First-principles data

Experimentally, IrGa2 (Cmcm) has a volume of 15.32 Å³/atom (diffraction). Calculations on IrGa2 (space group Immm, #71) with LDA yield a cell volume per atom of 14 Å³ per atom.
With MACE-MPA-0+D3(BJ) (machine-learned potential), we obtain for Cs2NaIrCl6 (space group Fm-3m, #225) a cell volume per atom of 27 Å³ per atom.
When PdCoO2 (R-3m) is measured, the plasma energy is 4.13 eV (in the basal plane, at 295 K, from the optical conductivity, on a single crystal). When PdCoO2 (R-3m) at ambient pressure is measured, the plasma energy is 4.09 eV (single crystal, in the basal plane, Drude fit to the optical conductivity). Calculations on delafossite PdCoO2 (space group R-3m) (at 2.5 GPa) with PBEsol yield a density of states N(E) averaged over approximately EF ± 0.2 eV of 0.155 states/eV per atom, an average electron speed at the Fermi level of 5.476 10⁵ m/s, a Drude plasma energy ħω_p averaged over directions of 3.622 eV, an unscreened plasma energy in the basal plane of 4.430 eV, a directionally averaged resistivity–mean free path product of 22.45 10⁻¹⁶ Ω m² and an ab-plane ρ × λ of 15.01 10⁻¹⁶ Ω m².
With r2SCAN, we obtain for Cu2CdHfSe2Te2 (space group Fmm2) a wavenumber of the lowest-lying optical phonon at the Brillouin zone centre (negative if imaginary) of 40.90 cm^-1.
Measurements on CdS (wurtzite, zincblende) find a density of 4.82 g/cm³ (300 K). Calculations on CdS (space group I4/m, #87) with HSE06 yield a ρ of 3.948 g cm⁻³, a mean nearest-neighbour distance of 2.489 Å, an a-axis lattice constant of 10.72 Å, a cell length c of 4.228 Å and a mean S-site bond distance (CN = 4) of 2.559 Å.
Calculations on NaLaTe2 (space group P-3m1, #164) with PET-OMat-S (machine-learned potential) (remark: without LO-TO splitting) yield a top zone-centre optical mode of 169 cm^-1.
Calculations on GdOH (space group P4/nmm) with HSE06 yield a C44 of 90.77 GPa, a maximum local spin moment of 6.942 μ_B, a ν_VRH of 0.230, a longitudinal wave speed cL in a polycrystal of 5.514 km/s, a transverse wave speed cT in a polycrystalline solid of 3.264 km/s and a Debye characteristic temperature from elastic data of 479.6 K.
Calculations on Ti2WPd3Ge3 (space group Amm2, #38) with r2SCAN+SOC yield a density of states N(E) averaged over approximately EF ± 0.2 eV of 0.680 states/eV per atom.
With PBEsol, we obtain for KNaLi2Be4Sb4 (space group C2/m) a ρ of 4.052 g cm⁻³, a mean nearest-neighbour distance of 2.651 Å, an a-axis lattice constant of 17.98 Å, a lattice constant b of 4.144 Å, a cell length c of 7.176 Å and a β (conventional cell) of 113.3 degrees.
Calculations on InGa4Sb5 (space group Imm2) with PET-OMat-S (machine-learned potential) yield a bulk modulus of 41 GPa.
Calculations on Ge3Si5 (space group P-4m2, #115) ((110)-plane biaxial strain: +2.4%) with HSE06 yield a calculated minimum direct band gap of 1.171 eV.
Calculations on KNa2P (space group Fm-3m) with PBEsol+D3(BJ) yield a bulk modulus of 28 GPa.